Computed values

Within r2SCAN, Ca4RhAu15Pb4 (R3m) is found to have a formation enthalpy of -0.39 eV atom⁻¹.
Within HSE06 defect energies with PBEsol spin-orbit shift, InSe, doped with 10^15.3 cm⁻³ Zn, grown at 370 °C with anion share 1 is found to have an acceptor energy level of 0.190 eV.
The (10-14) surface of TbTaC2 (R-3m) was studied in RPBE, where its H adsorption energy (RPBE) equals -0.78 eV.
Zn3S2F2 (Cm, No. 8) was studied in HSE06, where its calculated VBM–CBM gap equals 3.47 eV.
Within r2SCAN, ZnBeF4 (Cmcm) is found to have a formation enthalpy of -3.01 eV atom⁻¹.
Within r2SCAN+rVV10, Li2BeH4 (Fd-3m) is found to have a mean atomic volume of 7.3 Å3/atom. As measured, Li2BeH4 (P21/c) has a volume of 8.76 Å³/atom (293 K, diffraction).
Ta2RuPdSn2 (P-4m2) was studied in r2SCAN, where its crystal density equals 11.31 g cm⁻³, its ΔE vs. competing phases equals 56 meV/atom and its E_coh equals 5.77 eV atom⁻¹.
Si: the Si(001) surface with 1 C, 2 Cl and 1 Si added, structure a1eb27 was studied in our DFT code (PBEsol), where its relative energy (starting structure = 0) equals -0.38 eV.
BaPtGe (P213, No. 198) was studied in r2SCAN+rVV10, where its crystal density equals 8.72 g cm⁻³, its E_coh equals 5.15 eV atom⁻¹ and its DOS at the Fermi level equals 0.20 per eV per atom.
LuOsGe (P-62m, No. 189) was studied in r2SCAN, where its formation enthalpy equals -0.63 eV atom⁻¹.
Within VASP (PBE+U), a 5 nm film of Ga18In18N36 doped with calcium is found to have a defect energy level relative to the valence band maximum of 0.5029 eV, an electron capture barrier ΔEb of 0.299 eV, a log₁₀ of the Shockley-Read-Hall (SRH) carrier lifetime of -6.05 s and an internal QE at a drive current density of 1000 A/cm² of 38.1 %.
Within HSE (32% exact exchange) with Kumagai-Oba charge correction, the carbon defect in Al34Ga12In2N48 is found to have a depth of the (+/−) level of 0.959 eV and a U_eff of 0.0409 eV.